{"compound": "tetragonal Fe1 Ge3 Rh4", "space_group": "P4/mmm", "method": "HSE06", "atomic volume [Å3/atom]": 13.8}
{"compound": "Ba2Mg4Se5S", "space_group": "C2", "method": "rMS-RPBEl", "atomic volume [Å3/atom]": 26.7}
{"compound": "tetragonal Al1 Ta1 Zn1", "space_group": "P4/nmm", "method": "PET-OMat-S (machine-learned potential)", "lowest zone-centre optic mode frequency (negative when imaginary) [cm⁻¹]": 91.25}
{"compound": "orthorhombic ordered Mg₀.₂Cd₀.₂Zn₀.₆O", "space_group": "Imm2", "method": "PBEsol0", "calculated lowest direct bandgap [eV]": 2.835}
{"compound": "orthorhombic Hf1 N4 V3", "space_group": "Pmm2", "method": "MS0", "remark": "doubtful: it includes the strain energy of another functional's geometry", "formation energy per atom [eV/atom]": -1.21}
{"compound": "VRh2Cu", "space_group": "Ama2", "method": "PET-OMat-S (machine-learned potential)", "Hill shear modulus [GPa]": 84.93, "Hill Young's modulus E_H [GPa]": 225.1, "polycrystalline Poisson's ratio ν (Hill average)": 0.325, "isotropic aggregate V_P [km/s]": 5.721, "polycrystalline transverse sound velocity [km/s]": 2.912, "elastic-constant Debye temperature T_D [K]": 410.3}
{"compound": "rhombohedral ordered CdIn₁.₅Ga₀.₅O₄", "space_group": "R3̄m", "method": "r2SCAN", "formation energy per atom [eV/atom]": -1.72}
{"compound": "orthorhombic Mo1 Ni2", "space_group": "Cmcm", "system": "same cell size and shape as MoRh₂", "method": "PBEsol", "remark": "without LO-TO splitting", "ω_max(Γ) [cm⁻¹]": 201}
{"compound": "monoclinic As1 Ge5 Ti3", "space_group": "C2", "method": "r2SCAN+SOC", "average DOS within approximately ±0.2 eV of the Fermi level [states/eV per atom]": 0.344}
{"compound": "monoclinic ordered LiZnAs₀.₅P₀.₅", "space_group": "Cm", "method": "PBEsol", "atomic volume [Å3/atom]": 15.5}
{"compound": "trigonal ordered Zn₀.₅Hg₀.₅Te", "space_group": "P3m1", "method": "PBEsol", "remark": "without LO-TO splitting", "ω_max(Γ) [cm⁻¹]": 172}
{"compound": "rhombohedral Se2 Te1", "space_group": "R3̄m", "system": "under uniaxial strain of +1.5% in the [11̄00] direction", "method": "rev-vdW-DF2", "lowest zone-centre optic mode frequency (negative when imaginary) [cm⁻¹]": 86.27}
{"compound": "trigonal Br2 Cl1 Cs3", "space_group": "P3̄m1", "method": "PBEsol", "static dielectric constant ε_0": 5.8}
{"compound": "AgCuHgGeSe4", "space_group": "I-4", "method": "PET-OMAD-S (machine-learned potential)", "single-crystal elastic constant C44 [GPa]": 24.76, "polycrystalline Poisson's ratio ν (Hill average)": 0.368, "isotropic aggregate V_P [km/s]": 3.523, "polycrystalline transverse sound velocity [km/s]": 1.611, "elastic-constant Debye temperature T_D [K]": 186.9}
{"compound": "orthorhombic Pb1 Ta2", "space_group": "Cmcm", "method": "r2SCAN", "formation energy per atom [eV/atom]": 0.32}
{"compound": "tetragonal Cu2 Mn1 Pt1", "space_group": "I4/mmm", "system": "under uniaxial strain of +1.5% in the [110] direction", "method": "HSE06", "calculated E_gap [eV]": 0.00}
{"compound": "WC-type niobium nitride", "method": "HSE06", "atomic volume [Å3/atom]": 10.7, "experimental value": "volume = 10.44 Å³/atom (diffraction)"}
{"compound": "monoclinic Ag1 In1 O8 Se2", "space_group": "C2/m", "method": "PBEsol", "effective mass of electrons [m_0]": 0.40}
{"compound": "trigonal Al3 Cu1 Ru2", "space_group": "P3m1", "method": "PBEsol", "single-crystal elastic constant C33 [GPa]": 347.9, "single-crystal elastic constant C44 [GPa]": 74.96, "ħω_p (directional average) [eV]": 3.421, "ω_p (basal plane) [eV]": 4.104, "intraband plasma frequency ω_p (E ∥ c) [eV]": 1.193, "bulk resistivity × MFP, directional mean [10⁻¹⁶ Ω m²]": 16.33}
{"compound": "trigonal H6 Ir1 Na1 Sn1", "space_group": "P3m1", "method": "HSE06", "calculated lowest direct bandgap [eV]": 2.699}
{"compound": "Mo3Al5", "space_group": "Cmmm", "method": "LDA", "calculated E_gap [eV]": 0.00}
{"compound": "Zn2AuCu", "space_group": "P4/mmm", "method": "MACE-MPA-0 (machine-learned potential)", "single-crystal elastic constant C44 [GPa]": 58.49, "polycrystalline Poisson's ratio ν (Hill average)": 0.413}
{"compound": "tetragonal In4 N2 P1 Sb1", "space_group": "P4̄m2", "method": "HSE06", "calculated E_gap [eV]": 0.00}
{"compound": "rhombohedral Cd3 S7 Zn4", "space_group": "R3m", "method": "PBEsol", "formation energy per atom [eV/atom]": -0.72}
{"compound": "rhombohedral B2 Ca1 O6 Si1", "space_group": "R3̄", "system": "(112̄0) in-plane biaxial strain of -1%", "method": "PBEsol", "energy relative to the unstrained structure [meV atom⁻¹]": 1.785, "half-trace of the in-plane stress tensor (compression negative) [GPa]": -3.082}
{"compound": "rhombohedral Cd1 Lu1 O1 P1", "space_group": "R3̄m", "method": "HSE06", "calculated lowest direct bandgap [eV]": 1.286}
{"compound": "monoclinic ordered Mg₀.₂₅Zn₀.₂₅Cd₀.₅Se", "space_group": "Cm", "method": "PBEsol", "polycrystalline transverse sound velocity [km/s]": 1.872, "elastic-constant Debye temperature T_D [K]": 211.3}
{"compound": "hexagonal Au1 Ir1 O2", "space_group": "P6₃/mmc", "method": "PBEsol", "calculated lowest direct bandgap [eV]": 1.188}
{"compound": "orthorhombic B1 Cl1 Se1", "space_group": "Amm2", "method": "r2SCAN+D4", "atomic volume [Å3/atom]": 24.6}
{"compound": "trigonal C2 Na2 Pd1", "space_group": "P3̄m1", "system": "[0001] axis strained by -3.6%, remaining dimensions unchanged", "method": "HSE06", "calculated E_gap [eV]": 1.41, "experimental value": "unstrained C2 Na2 Pd1 (P-3m1): smallest direct gap = 2.09 eV (powder, diffuse reflectance)"}
{"compound": "Ca3SSe2", "space_group": "P-3m1", "system": "at 1 GPa", "method": "HSE06", "calculated lowest direct bandgap [eV]": 3.976}
{"compound": "orthorhombic Mo1 Ti1 V2", "space_group": "Immm", "method": "PBEsol", "average DOS within approximately ±0.4 eV of the Fermi level [states/eV per atom]": 1.592, "frequency of the highest optical mode at Γ in the computed cell [cm⁻¹]": 260.5}